We ran DFT (PBEsol) on RbMnSe2 [C2/c] and found that its average DOS within approximately ±0.4 eV of the Fermi level is 0.632 states/eV per atom and its largest local magnetic moment (spin contribution) is 2.794 μ_B.
We ran r2SCAN meta-GGA on ScB2N3 [Amm2] and found that its mean atomic volume is 10.5 Å^3/atom.
We ran r2SCAN meta-GGA on ordered Ba0.5Sr0.5PF5 [Imm2] (on the lattice of BaSrB2F10) and found that its mean distance to the closest neighbouring atom is 1.833 Å and its average distance from the P site to its 4 nearest neighbors is 1.628 Å.
We ran TM on InGa4P3Bi2 [R3m] (remark: doubtful: it includes the strain energy of another functional's geometry) and found that its ΔH_f is -0.03 eV atom⁻¹.
We ran r2SCAN+D3(BJ) on AsFBr2 [Cm] (on the lattice of AsFCl2) (remark: doubtful: it relaxed to a cell whose proportions differ from the given one's by over 8%) and found that its hole conductivity effective mass (directional harmonic mean) is 1.244 m_e.
When Zr2MnIr2NiAl2 [P-4m2] is calculated with r2SCAN meta-GGA, the ΔH_f is -0.74 eV atom⁻¹.
We ran DFT (PBEsol) on AgCu2F4 [P-42m] (at 1 GPa) and found that its mean atomic volume is 16.0 Å^3/atom.
When YNiCu [Pmma] (+2% biaxial strain in the (100) plane) is calculated with DFT (PBEsol), the average DOS within approximately ±0.2 eV of the Fermi level is 0.621 states/eV per atom, the strain energy is 3.048 meV atom⁻¹ and the mean biaxial stress (tension positive) is 1.637 GPa.
We ran HSE06+D3(BJ) on C22H18Cl2N2Pd [P-1] (at 6 GPa) and found that its calculated minimum direct band gap is 3.534 eV.
When orthorhombic Ti3Sn (-3% biaxial strain in the (001) plane) is calculated with DFT (PBEsol), the mean atomic volume is 16.6 Å^3/atom.
When AgGaSeSO8 [C2/m] (C2/m order with 100% unlike pairs) is calculated with B1WC, the calculated electronic band gap is 3.34 eV.
When orthorhombic Ag3Sn (-2% biaxial strain in the (100) plane) is calculated with PET-OMat-S (machine-learned potential), the mean atomic volume is 19.2 Å^3/atom. When unstrained Ag3Sn (Pmmn) is measured, the volume is 18.49 Å³/atom (diffraction).
We ran r2SCAN+D3(BJ) on C2Cl4N3As [Cmcm] and found that its ΔH_f is -0.08 eV atom⁻¹.
We ran DFT-LDA on a sheet of SnS (on the lattice of SnSe) and found that its electron affinity χ is 3.75 eV.
We ran DFT (PBEsol) on Mo3Co3Pt2 [Pmm2] and found that its mean atomic volume is 13.7 Å^3/atom.
We ran DFT (PBEsol) on ZrNbSi2Sb2 [P4mm] (on the lattice of ZrNbSi2As2) and found that its mean distance to the closest neighbouring atom is 2.629 Å and its average distance from the Sb site to its 9 nearest neighbors is 2.915 Å.